Simulation summary

HfTiO4 (I-4m2) (-1% uniaxial strain along [001]) was studied in PET-OMAD-S (machine-learned potential), where its volume equals 12.5 Å³/atom.
tetragonal Ba2TiSnO6 (P4/mmm) (biaxial ε∥ = -1.5%, (110) plane) was studied in PET-MAD-S 1.6+D3(BJ) (machine-learned potential), where its volume equals 13.0 Å³/atom.
tetragonal ordered Hf0.5Zr0.5N (P4/mmm) was studied in r²SCAN, where its volume equals 11.8 Å³/atom.
rhombohedral Ba2CuO2Cl (R-3m) (biaxial ε∥ = +2%, (0001) plane) was studied in PET-OMat-S (machine-learned potential), where its volume equals 26.5 Å³/atom. When unstrained Ba2CuO2Cl (R-3m) is measured, the volume is 24.99 Å³/atom (diffraction).
trigonal zinc silicon nitride (P3m1) was studied in PET-OMAD-S (machine-learned potential), where its volume equals 10.5 Å³/atom.
MgZnAsCl (P3m1) (at 1.5 GPa) was studied in r²SCAN, where its volume equals 22.8 Å³/atom.
Within PBE, monoclinic W5Mo2C7 (Cm) (uniaxial strain ∥ [001]: +2.4%) is found to have a volume of 10.6 Å³/atom.
Within PBE+D3(BJ), monoclinic NbWS2Se2 (Pm) is found to have a volume of 19.2 Å³/atom.
cubic LiAuCuAl (F-43m) was studied in PBEsol, where its volume equals 13.6 Å³/atom.
LiCuBi2S6 (R3) was studied in PBEsol, where its volume equals 21.0 Å³/atom.
Within MACE-MPA-0+D3(BJ) (machine-learned potential), cubic zirconium silicate (F-43m) is found to have a volume of 24.0 Å³/atom. When ZrSiO4 (I41/amd) is measured, the volume is 10.94 Å³/atom (diffraction).
orthorhombic PtSi2C2Sn (Imm2) (uniaxial strain ∥ [100]: +2%) was studied in PET-OMat-S (machine-learned potential), where its volume equals 14.6 Å³/atom.